DFT results

Q: What does DFT (PBEsol) give for Ga substituting for Ge in BaAg2Ge2 in I4/mmm (10% Ga)?
A: The density of states within about 0.4 eV of the Fermi energy is 0.384 states/eV per atom.

Q: What does DFT (PBEsol) give for the (110) monoclinic NbW₄ surface in C2/m (4.2 Å thin film)?
A: The density of states within about 0.2 eV of the Fermi energy is 0.962 states/eV per atom.

Task: estimate the r2SCAN meta-GGA result for the (100) tetragonal UCuPO surface in P4/nmm (7.4 Å thin film) (remark: doubtful: it includes the strain energy of another functional's geometry).
Answer: specific surface energy 1.17 J m-2

Task: estimate the DFT (PBEsol) result for a neutral Mg vacancy (next to 6 Mg and 8 Rh) in Mg2Rh3Si in Cmmm (36-atom cell, from the pure elements).
Answer: E_form 3.40 eV

Q: What does HSE06 hybrid DFT give for a neutral Sc vacancy (4-fold site) in orthorhombic Sc₄S₃ in Cmmm (calculated in a cell of 28 atoms)?
A: The density of states within about 0.4 eV of the Fermi energy is 0.412 states/eV per atom.

Q: What does HSE06 hybrid DFT give for a neutral Ga vacancy (site 1 of 3) in tetragonal InGa₅P₆ in P4̄m2 (24-site supercell, all Δμ = 0 relative to the elemental phases) (remark: doubtful: it includes the strain energy of another functional's geometry)?
A: The E_form is 5.33 eV.

Task: estimate the r2SCAN meta-GGA result for cubic Mo₆CoRh in Pm3̄.
Answer: atomic volume 14.9 A^3/atom

Q: What does DFT (PBEsol) give for the (010) monoclinic Sc₆BiSe₃ surface in P2₁/m (7.7 Å thin film)?
A: The vacuum work function is 3.42 eV.

Task: estimate the DFT (PBEsol) result for CaCo2As2 in I4/mmm.
Answer: length of lattice vector a 3.962 angstrom, unit-cell edge length c 10.10 angstrom, density 6.450 g/cm3, mean nearest-neighbour distance 2.466 angstrom and smallest interatomic separation 2.305 angstrom
In the lab, CaCo2As2 (I4/mmm) shows c = 10.273 Å (ThCr2Si2-type collapsed tetragonal, x-ray diffraction).

Task: estimate the DD-RSH-CAM result for O substituting for N (site 3 of 6) in monoclinic ScAl₂B₃N₆ in Cm (5.56% O doping).
Answer: calculated energy of the lowest unoccupied state relative to the highest occupied state 2.070 eV, net μ_spin per cell 1 μB and largest local magnetic moment (spin contribution) 0.117 μB

Q: What does DFT (PBEsol) give for the (112̄0) rhombohedral Sr₂P surface in R3̄m (4.5 Å thin film)?
A: The density of states within about 0.2 eV of the Fermi energy is 0.641 states/eV per atom.

Q: What does PET-OMat-S (machine-learned potential) give for SnPb5S3Te3 in Cm?
A: The formation enthalpy is -0.42 eV/atom.

Q: What does DFT (PBEsol) give for Zn4SeSTe2 in I-4?
A: The reciprocal of the direction-averaged inverse hole effective mass is 0.251 m_0, the isotropic shear modulus μ (Hill approximation) is 27.41 GPa, the polycrystalline Young's modulus (Hill) is 71.33 GPa, the max. Γ phonon freq. (computed cell) is 289.6 cm⁻¹, the mixing energy relative to Zn₂SeTe and Zn₂STe in the I4̄2d structure is 1.176 meV atom⁻¹ and the Poisson's ratio ν_H in the Hill approximation is 0.301.

Task: estimate the DFT (PBEsol) result for Mg3Y3Hg3TlIn2 in Imm2.
Answer: average bond length from In to its 8 closest atoms 3.106 angstrom

Task: estimate the HSE06 hybrid DFT result for Ga substituting for Si (5-fold site) in La2ScPd4Si3 in C222 (1 in 9) (remark: doubtful: it includes the strain energy of another functional's geometry).
Answer: ΔE_sub 0.21 eV

Task: estimate the r2SCAN-L result for a neutral Sn-on-Zr antisite (14-fold site) in Zr5Al2Sn in Fmmm (32-atom cell, from the pure elements) (remark: doubtful: it includes the strain energy of another functional's geometry).
Answer: E_form 0.31 eV